Calculated properties

When perovskite RhSrO3 [Pnma] is calculated with hybrid DFT (HSE06), the calculated least direct gap is 0.49 eV.

We ran hybrid DFT (HSE06) on BaCO3 [R3m] and found that its calculated least direct gap is 6.60 eV and its calculated band gap with spin-orbit coupling is 6.42 eV.

We ran hybrid DFT (HSE06) on AmS2O9 [P-1] and found that its calculated least direct gap is 2.77 eV.

We ran GW (G0W0 from r2SCAN) on VAgCaO4 [Pnma] and found that its calculated least direct gap is 4.35 eV, its quasiparticle weight at valence top is 0.75, its quasiparticle weight at conduction bottom is 0.76, its calculated band gap with spin-orbit coupling is 4.11 eV and its calculated least direct gap with spin-orbit coupling is 4.32 eV.

We ran hybrid DFT (HSE06) on FeAsSe [P2_1] and found that its calculated least direct gap is 1.72 eV and its calculated band gap with spin-orbit coupling is 1.63 eV. When FeAsSe (P21/c) is measured, the band gap is 0.6 eV (Arrhenius slope of resistivity). When FeAsSe (arsenopyrite type, P21/c) is measured, the band gap is 0.6 eV (ceramic, thermal gap, from resistivity at 600-900 K, resistivity vs temperature).

We ran hybrid DFT (HSE06) on Lu2SeS2 [Immm] and found that its calculated least direct gap is 3.22 eV and its calculated band gap with spin-orbit coupling is 2.53 eV.

When CoAcNaO4 [P2_1/m] is calculated with hybrid DFT (HSE06), the calculated least direct gap is 3.15 eV and the calculated band gap with spin-orbit coupling is 3.14 eV.

When Mg3V4P6O24 [P-1] is calculated with hybrid DFT (HSE06), the calculated least direct gap is 3.28 eV.